We ran r2SCAN+rVV10 on Sr4CaSb4 in Cmce, orthorhombic and found that its density ρ is 4.74 g/cm3, its energy relative to competing phases is 2 meV per atom and its cohesive energy is 3.60 eV/atom.

When CsBi2CdO6 in P2, monoclinic (spin polarization neglected) is calculated with r2SCAN+rVV10, the shear modulus is 17.5 GPa and the modulus of elasticity in tension is 46.2 GPa.

We ran r2SCAN on HfOsB in P-62m, hexagonal and found that its density ρ is 16.05 g/cm3, its energy relative to competing phases is 33 meV per atom, its cohesive energy is 7.65 eV/atom and its density of states at the Fermi level is 0.25 per eV per atom.

When TaNbN in Pca2_1, orthorhombic is calculated with PBEsol, the density ρ is 12.13 g/cm3 and the density of states at the Fermi level is 0.42 per eV per atom.

We ran r2SCAN on Ba2UO2(PO4)2 in C2/m and found that its net magnetization is 0.00 μB per atom.

We ran LDA on Li4Ni3GaGe2 in R3m (compare: mixture) and found that its volume in the local-density approximation is 11.49 Å³/atom and its E_f (LDA) is -0.439 eV/atom.

We ran r2SCAN on Fe3Ga2Ge in P6/mmm, hexagonal (remark: the magnetic order is undecided) and found that its maximum local magnetic moment is 2.16 Bohr magnetons, its saturation magnetization is 0.77 T, its absolute spin polarisation at the Fermi level is 6 % and its energy gain of the FM state over the most stable alternative spin configuration is 0.0 meV per magnetic atom.

We ran r2SCAN on R8 Ge and found that its volume per atom is 20.9 Å³/atom. In the lab, Ge (Fd-3m) shows a volume of 22.64 Å³/atom (298 K, diffraction).

We ran r2SCAN on Tl2TcBr6 in Fm-3m, cubic and found that its E_form is -0.84 eV/atom.

We ran r2SCAN+D4 on P2Te3 in Cm, monoclinic and found that its E_form is 0.17 eV/atom.

We ran r2SCAN on NaLi3F4 in R-3m and found that its bulk modulus B0 is 70 GPa.

We ran HSE06 on Hf2SnO2S4 in P-3m1, trigonal and found that its calculated band gap is 2.41 eV.

We ran r2SCAN on KZn(BH4)3 in R3, rhombohedral and found that its volume per atom is 11.4 Å³/atom. Measurements on it find a volume of 10.85 Å³/atom (100 K, diffraction).

When Fe3(PO4)2 in P2_1/c, monoclinic is calculated with r2SCAN+U, the maximum local magnetic moment is 3.45 Bohr magnetons, the saturation magnetization is 0.00 T and the energy gain of the FM state over the most stable alternative spin configuration is -6 meV per magnetic atom.

When La2MgTcO6 in P21/c is calculated with r2SCAN, the density ρ is 6.57 g/cm3, the energy relative to competing phases is -55 meV per atom and the cohesive energy is 6.34 eV/atom.

When Na2PtHg in F-43m, cubic is calculated with r2SCAN, the E_form is -0.24 eV/atom.